Simulation summary

crystal	space group	case	experimental value	method	remark	calculated band gap [eV]
intermetallic Mg₂Fe₃Ga	R3̄m	-	-	r2SCAN	-	0.0
Sn₇Si₂C₃	P3m1	-	-	WC	-	0.0
PdPtTe₄ (palladium platinum telluride)	Pca2₁	-	-	HSE06	-	0.0
Mg₂LuWO₆ (magnesium lutetium tungsten oxide)	R3	-	-	r2SCAN	-	0.0
CdGe2ZnO4	Cmmm	-	-	r2SCAN	-	0.0
Ga₄As₃Sb	R3m	in the In₄As₃Sb lattice	GaAs0.75Sb0.25 (alloy, F-43m): band gap = 1.08 eV (film, 300 K, photoemission)	PBEsol	-	0.0
intermetallic MgIn₂ZnSn₂	Ibam	-	-	SOGGA11	-	0.0
Nb3AlN2	P63/mmc	-3% biaxial strain in the (0001) plane, other dimensions held	-	r2SCAN	-	0.0
C₉H₇N₃	P1̄	-	-	LDA	-	1.9
intermetallic Ta₆MoW₄Co	Imm2	-	-	r2SCAN	-	0.0
Sr2P2O5	Immm	on the lattice of Sr2B2O5	-	r2SCAN	-	0.0
ScPt₃Ge (scandium platinum germanide)	P4mm	-	-	HISS	-	0.0
NbHf₃C₂Si₂	P3m1	-	-	HSE06	-	0.0
ZrTeS₂	Pm	-	-	HSE06+D3(BJ)	doubtful	0.5
C₄H₄N₆Te₅	P2₁/c	-	-	HISS+SOC	-	1.5
Ga₂ZnSiO₆	P6̄m2	under 8 GPa	-	HSE06	-	0.4
Cd2Al2SiGeO8F2	C2	-2.4% uniaxial strain along [010]	-	HSE06	-	4.5
hexagonal diamond elemental silicon	P6₃/mmc	-	band gap = 1.2 eV (4-layer polytype, optical transmission)	LDA	-	0.3
CI₃F	Pnma	under 4.5 GPa	-	r2SCAN+D3(BJ)	-	1.8
intermetallic GaPbBi₂	Fm3̄m	-	-	LAK	-	0.0
InScMgSiO₆	R3	in the MgAlInSiO₆ lattice	-	PBEsol	-	3.7
Sn₄PtIrCaSr	Amm2	-	-	optB88-vdW	-	0.0
intermetallic Ta₆WMo	Fmmm	-	-	PBEsol	-	0.0
AgCuZnSnSe4	C2	C2 order	AgCuZnSnSe4 (alloy, I-4): band gap = 1.12 eV (film)	HSE06	-	1.0
Ti₃ZrIn₂C₂ (titanium zirconium indium carbide)	P3̄m1	-	-	optB88-vdW	-	0.0
Ti3MoC3N	R3m	-2.25% biaxial strain in the (10-10) plane	-	PBEsol	-	0.0
Cd2ZnS2Te	P3m1	+1.5% uniaxial strain along [1-100]	-	LDA	-	0.0
intermetallic AuZn₅	F4̄3m	-	-	r2SCAN	-	0.0
SbAsTe₃	P2₁/m	in the BiAsTe₃ lattice	-	WC	-	0.2
Ga2AlN2P	P63mc	-1.5% uniaxial strain along [1-100]	-	rev-vdW-DF2	-	0.0
C₉H₅N	P1̄	ε_biax = +3% in the (010) plane	-	Hartree-Fock	doubtful: the k-mesh, or the interpolation on it, may be too coarse	9.5
Sc₂NiInO₆ (scandium nickel indium oxide)	R3	-	-	LDA+U	-	1.5